{"formula": "CrB-type ZrPd", "xc": "GGA-PBE", "volume [Å³ per atom]": 19.3}
{"formula": "Na₂MnGe₂Se₆", "sg": "I4/mcm", "xc": "vdW-DF3-opt2", "remark": "in its own antiferromagnetic order", "total magnetic moment per atom [μB/atom]": 0.00}
{"formula": "Li₂In₂GeSe₆", "sg": "Cc", "case": "on the r2SCAN+rVV10 structure", "observed": "band gap 2.3 eV", "xc": "HSE", "calculated E_gap [eV]": 2.16}
{"formula": "γ-Ag2WO4", "sg": "Fd-3m", "observed": "Ag2WO4 (phase not stated): formation enthalpy -221.2 kcal/mol (298 K)", "xc": "HSE", "E_form [eV per atom]": -1.26}
{"formula": "neodymium aluminate", "sg": "R3̄c", "observed": "static permittivity 22.5", "xc": "PBE+D3", "static ε_r": 24.5}
{"formula": "portlandite calcium hydroxide", "observed": "a = 3.593, c = 4.918 Å (hexagonal, powder, phase in biochar gasified at 700 C, XRD Rietveld refinement)", "xc": "r2SCAN0", "a-axis lattice constant [angstrom]": 3.573, "c lattice constant [angstrom]": 4.852}
{"formula": "CsCl-type LuIr", "xc": "GGA-PBEsol", "spin magnetic moment μ_S on the iridium atom [μB]": 0.00}
{"formula": "chalcopyrite ZnGeP2", "sg": "I-42d", "observed": "bulk modulus 79 GPa (energy-dispersive x-ray diffraction in a diamond anvil cell)", "xc": "vdW-DF-cx", "bulk modulus B_0 [GPa]": 81}
{"formula": "trirutile-type nickel tantalate", "observed": "a = 4.71, c = 9.12 Å (tetragonal, FeTa2O6 type)", "xc": "optB88-vdW", "a-axis lattice constant [angstrom]": 4.758, "c lattice constant [angstrom]": 9.121}
{"formula": "defect chalcopyrite zinc indium telluride", "xc": "vdW-DF3-opt2", "E_form [eV per atom]": -0.33}
{"formula": "Hg3AsS4Cl", "sg": "P63mc", "xc": "vdW-DF2", "E_form [eV per atom]": -0.18}
{"formula": "inverse spinel iron orthotitanate", "sg": "Imma", "xc": "GGA-PBE", "orientation-averaged shear modulus G [GPa]": 42.3, "E_iso [GPa]": 117, "ν (polycrystalline)": 0.379}
{"formula": "celestine (strontium sulfate)", "observed": "bulk modulus 81.9 GPa (celestite, isotropic polycrystal average)", "xc": "SCAN", "bulk modulus B_0 [GPa]": 74}
{"formula": "cubic perovskite rubidium manganese fluoride", "xc": "DFT-LDA", "E_form [eV per atom]": -2.62}
{"formula": "wakefieldite (cerium vanadate)", "xc": "DFT-LDA", "E_form [eV per atom]": -3.23}
{"formula": "osmium sesquisilicide", "sg": "Pbcn", "observed": "volume 13.74 Å³/atom (diffraction)", "xc": "B3LYP", "volume [Å³ per atom]": 14.4}
{"formula": "3R-cuprous chromite", "observed": "band gap 3.2 eV", "xc": "vdW-DF2", "calculated E_gap [eV]": 1.52}
{"formula": "lithium copper vanadate", "sg": "Imma", "xc": "PBE+D3", "remark": "of the electrons alone, at long wavelengths", "n": 2.65, "Δn": 0.663}
{"formula": "Tl4Nb2S11", "sg": "P-1", "xc": "BLYP", "remark": "it relaxed far from the starting structure", "a-axis lattice constant [angstrom]": 8.580, "lattice constant b [angstrom]": 9.791, "c lattice constant [angstrom]": 14.024, "unit cell angle ∠(b, c) [degrees]": 72.19, "β angle [degrees]": 88.89, "angle between the a and b axes [degrees]": 83.92}
{"formula": "ytterbium phosphate", "sg": "I4₁/amd", "observed": "a = 6.808, c = 5.964 Å (xenotime, single crystal, single-crystal X-ray diffraction)", "xc": "r2SCAN+D3", "a-axis lattice constant [angstrom]": 6.802, "c lattice constant [angstrom]": 5.957}
{"formula": "L21 Ni₂HfGa", "xc": "BEEF-vdW", "total magnetic moment per atom [μB/atom]": 0.00}
{"formula": "HoPt₃", "sg": "Pm3̄m", "observed": "volume 16.71 Å³/atom (diffraction)", "xc": "vdW-DF-cx", "volume [Å³ per atom]": 16.7}
{"formula": "Ta₄AlC₃ MAX phase", "xc": "GGA-PBE", "remark": "the same as without the splitting, since it is a metal in PBE", "ω_max(Γ) with LO-TO splitting [cm-1]": 671}
{"formula": "K₂Mn(SO₄)₂·2H₂O", "sg": "P1̄", "case": "on the r2SCAN+U structure", "xc": "CAM-B3LYP", "calculated E_gap [eV]": 9.00}